cubic LiYAuAl (F-43m, No. 216)
functional: MACE-MPA-0 (machine-learned potential)
bulk elastic modulus: 88 GPa

tetragonal LaIn2Al2 (I4/mmm, No. 139)
functional: r2SCAN
heat of formation: -0.33 eV atom⁻¹

hexagonal NbIrCo (P63/mmc, No. 194)
functional: r2SCAN
lowest Γ-point phonon frequency excluding acoustic modes (imaginary reported as negative): 111.4 cm-1

triclinic Ag4S3O3 (P1, No. 1), (100) in-plane biaxial strain of -1%
functional: r2SCAN
a: 4.278 Å
b: 5.880 Å
c lattice constant: 7.250 Å
mass density: 5.704 g/cm³
average nearest-neighbour interatomic distance: 2.113 Å
shortest center-to-vertex distance in the Ag coordination polyhedron: 1.989 Å

trigonal ZrMoN2 (P312, No. 149)
functional: HSE06
calculated bandgap: 0.00 eV

CsAuZnTe2 (Cmme)
functional: LDA
mean atomic volume: 31.8 Å3/atom

tetragonal SrHg2Ge2 (I4/mmm, No. 139), with the lattice vectors of SrHg2In2
functional: rev-vdW-DF2
lowest Γ-point phonon frequency excluding acoustic modes (imaginary reported as negative): -39.05 cm-1

TaIrCoAl (R3m), -2% biaxial strain in the (110) plane
functional: MACE-MPA-0 (machine-learned potential)
highest zone-center phonon frequency of the computed cell: 315.4 cm-1
energy difference ΔE with respect to the unstrained lattice: 12.87 meV atom⁻¹
average in-plane stress (σ_xx + σ_yy)/2 (tensile > 0): -7.663 GPa

rhombohedral B5N2P2As (R3m, No. 160)
functional: r2SCAN
mean atomic volume: 9.8 Å3/atom

orthorhombic Rb2PdTeSe (Imm2, No. 44)
functional: PBEsol
shear modulus (VRH average): 10.32 GPa
Young's modulus (Voigt–Reuss–Hill average): 27.35 GPa
Poisson's ratio (Voigt–Reuss–Hill average): 0.325
polycrystalline longitudinal sound velocity: 2.792 km/s
polycrystalline shear wave velocity: 1.422 km/s

Y2ScInN4 (R3m)
functional: PBEsol
mean atomic volume: 13.1 Å3/atom

orthorhombic RuPdInGa (Pmmm, No. 47)
functional: BEEF-vdW
lowest Γ-point phonon frequency excluding acoustic modes (imaginary reported as negative): 82.58 cm-1

Heusler TiCu2Al, (001) in-plane biaxial strain of +1.6%
functional: optB88-vdW
mean atomic volume: 13.8 Å3/atom
measured: unstrained TiCu2Al (Fm-3m): volume 13.66 Å³/atom (diffraction)

vacancy-ordered double perovskite cesium hexabromotitanate
functional: r2SCAN
calculated lowest direct band-gap energy E_dir: 1.872 eV

cubic Rb2MgCdF6 (Fm-3m, No. 225)
functional: r²SCAN+SOC
mean atomic volume: 15.1 Å3/atom

trigonal Ga2Al2AsBi3 (P3m1, No. 156), with the lattice vectors of Ga2Al2AsSb3
functional: PET-OMat-S (machine-learned potential)
remark: without LO-TO splitting
highest optical phonon frequency at Γ: 321 cm-1

cubic MgGa3O (Pm-3m, No. 221)
functional: r2SCAN
heat of formation: -0.12 eV atom⁻¹

cubic trilithium arsenide (Fm-3m, No. 225)
functional: rMS-RPBEl
mean atomic volume: 14.7 Å3/atom
measured: Li3As (P63/mmc): volume 16.27 Å³/atom (diffraction)

orthorhombic Mo3WIr2Cu2 (C222, No. 21)
functional: HSE06
calculated bandgap: 0.00 eV

monoclinic CaC2N2Se2 (C2/c, No. 15)
functional: HSE06
shortest center-to-vertex distance in the N coordination polyhedron: 1.171 Å
longest N–neighbour distance in the first coordination sphere: 1.171 Å

rhombohedral Li7TaO6 (R3, No. 146)
functional: optB88-vdW
heat of formation: -2.49 eV atom⁻¹

orthorhombic SiSSe (Cmmm, No. 65), external pressure of 4 GPa
functional: r²SCAN+D3(BJ)
lowest Γ-point phonon frequency excluding acoustic modes (imaginary reported as negative): 66.79 cm-1

rhombohedral K3Ag3AsP (R3m, No. 160)
functional: LDA
mean atomic volume: 24.8 Å3/atom

Zn2SnPbSb4 (I-4)
functional: PBEsol+D3
electronic DOS in a window of about ±0.4 eV centered on the Fermi energy: 0.141 states/eV per atom

tetragonal Al3PSb2 (I-4m2, No. 119), external pressure of 6 GPa
functional: PBEsol
remark: without LO-TO splitting
highest optical phonon frequency at Γ: 421 cm-1

Cu4SnGeS6 (Cm), +3% biaxial strain in the (100) plane
functional: N12
remark: without LO-TO splitting
highest optical phonon frequency at Γ: 360 cm-1

tetragonal Ta2W2Nb (I4mm, No. 107)
functional: MACE-MPA-0 (machine-learned potential)
shear modulus (VRH average): 75.70 GPa
Young's modulus (Voigt–Reuss–Hill average): 206.8 GPa
elastic stiffness constant C11: 418.3 GPa
elastic stiffness constant C12: 177.6 GPa
elastic stiffness constant C13: 176.6 GPa
elastic stiffness constant C33: 416.6 GPa

Be3HgTe4 (P-43m), -3% biaxial strain in the (110) plane
functional: PBEsol
remark: doubtful
average ε_∞: 9.616
n_∞ (orientational average): 3.101

rhombohedral Sc2GeSb (R-3m, No. 166), with the lattice vectors of Sc2SnSb
functional: PBEsol
electronic DOS in a window of about ±0.2 eV centered on the Fermi energy: 0.582 states/eV per atom
Fermi velocity averaged over the Fermi surface: 4.830 10⁵ m/s

orthorhombic Hf6Nb2MoIn3 (Cmmm, No. 65)
functional: AM05
electronic DOS in a window of about ±0.4 eV centered on the Fermi energy: 0.808 states/eV per atom

CaF2 (Pnma)
functional: r2SCAN
bulk elastic modulus: 88 GPa
measured: bulk modulus 74 GPa (α-PbCl2 type, high-pressure phase, zero-pressure value from equation of state, bulk material)

rhombohedral CdSc2O (R3m, No. 160), with the lattice vectors of MgSc2O
functional: PBEsol
average nearest-neighbour interatomic distance: 2.453 Å
average nearest-neighbor distance at the 12-coordinate Cd site: 3.197 Å